We ran HSE06 on IrRh2Pt (space group I-4m2) and found that its volume is 14.0 A^3/atom. When Al2SSe2 (space group I41md) is calculated with PET-OMat-S (machine-learned potential), the volume is 28.1 A^3/atom. When CsCdBi (space group P4/nmm) is calculated with PBEsol, the volume is 37.6 A^3/atom. When Ti6Al2O (space group P-3m1) is calculated with LDA, the volume is 14.3 A^3/atom. When Zn2SeS (space group P-4m2) ((3,3) superlattice) is calculated with PET-OMat-S (machine-learned potential), the volume is 21.9 A^3/atom. When Zr3In (space group Pm-3n) is calculated with MS-PBEl, the volume is 22.4 A^3/atom. As measured, Zr3In (Pm-3m) has a volume of 22.18 Å³/atom (diffraction). We ran r2SCAN on MgCdZnS3 (space group R3m) and found that its volume is 22.5 A^3/atom. When Mg6Ga2N (space group Fm-3m) is calculated with SCAN+rVV10, the volume is 17.4 A^3/atom. When GaB3As3Sb (space group P3m1) is calculated with SevenNet-0+D3(BJ) (machine-learned potential), the volume is 16.6 A^3/atom. We ran PBEsol on copper trifluoride (space group R-3c) ((10-10) biaxial strain, ε = -2.4%) and found that its volume is 11.6 A^3/atom. When CaCuSb (space group P4/nmm) is calculated with HSE06, the volume is 23.2 A^3/atom. Measurements on CaCuSb (P63/mmc) find a volume of 23.29 Å³/atom (diffraction). When Cd4Zn3S5Te2 (space group R3m) ((0001) biaxial strain, ε = -0.5%) is calculated with PBEsol, the volume is 24.5 A^3/atom. When VZn2Ga (space group P4/mmm) is calculated with HSE12s+SOC, the volume is 14.0 A^3/atom. We ran HSE06 on zinc silicon diarsenide (space group R3m) (P = 4.5 GPa) and found that its volume is 20.8 A^3/atom. When InGa3P3Sb (space group P3m1) ((11-20) biaxial strain, ε = +1.6%) is calculated with PBEsol, the volume is 24.0 A^3/atom. We ran r2SCAN on ZnHg2SSe2 (space group Cmc21) and found that its volume is 25.8 A^3/atom.